First-principles data

Task: estimate the r2SCAN0 result for KH3Se2O6 (Pbcn, #60).
Answer: mean atomic volume 13 Å³ per atom

Task: estimate the r2SCAN+D4 result for K2Mo2O7 (P-1).
Answer: mean atomic volume 16 Å³ per atom
Experiment gives it a volume of 15.79 Å³/atom (diffraction).

Task: estimate the r2SCAN+D4 result for perovskite YbFeO3.
Answer: mean atomic volume 11 Å³ per atom
In experiments on it, the volume is 11.01 Å³/atom (diffraction).

Task: estimate the PBE0 result for C14 ScFe2 (P63/mmc).
Answer: magnetization M 1.3 μB/atom
In experiments on ScFe2 (P63/mmc), the net moment is 0.773 μB/atom (at 4 K, from magnetisation isotherms, on a powder).

Task: estimate the PBE0 result for orthorhombic Ag2CrO4.
Answer: unit-cell parameter a 10.231 Å, b 6.991 Å and lattice constant c 5.650 Å
As measured, it has a = 10.065, b = 7.013, c = 5.538 Å (powder X-ray diffraction, on the paper's own axes).

Task: estimate the DFT-PBE result for Heusler Fe2MnSi.
Answer: mean atomic volume 11 Å³ per atom
In experiments on it, the volume is 10.92 Å³/atom (diffraction).

Task: estimate the revTPSS result for olivine-type Cd2GeO4 (Pnma).
Answer: unit-cell parameter a 11.263 Å, b 6.610 Å and lattice constant c 5.252 Å
Measurements on it find a = 11.12, b = 6.57, c = 5.19 Å (diffraction, on the paper's own axes).

Q: What does r2SCAN0 give for CePt intermetallic (Cmcm, #63)?
A: The mean atomic volume is 25 Å³ per atom.
When CePt (Cmcm) is measured, the volume is 23.78 Å³/atom (diffraction).